Computed values

Nb₂ZrBaO₈ (space group #164) by DFT-r2SCAN → volume 18.2 Å³ per atom
SnCuRhTi (space group #216) by DFT-r2SCAN → volume 15.3 Å³ per atom
Hf3Ru4Sb (space group R-3m) by DFT-r2SCAN → volume 16.8 Å³ per atom
Nd₂LaTl₃Te₆ (space group #12) by r2SCAN+rVV10 → volume 36.4 Å³ per atom
AuBa₂Te₃ (space group #63) by r2SCAN+rVV10 → volume 36.1 Å³ per atom
IrMg₄Ca (space group #51) by DFT-r2SCAN → volume 23.1 Å³ per atom
Zn₃Ni₂Ca₄ (space group #12) by DFT-r2SCAN → volume 22.5 Å³ per atom
Rh₉Cr₂V (space group #123) by DFT-r2SCAN → volume 13.6 Å³ per atom
C₁₇H₁₂F₃NO₂ (space group #2) by r2SCAN+rVV10 → volume 9.6 Å³ per atom
NbCsF₆ (space group #148) by DFT-r2SCAN → volume 18.1 Å³ per atom [expt.: volume 18.22 Å³/atom (diffraction)]
SnBaNa₂O₄ (space group #121) by DFT-r2SCAN → volume 16.0 Å³ per atom
ZnPd₂Y₆ (space group #71) by DFT-r2SCAN → volume 26.1 Å³ per atom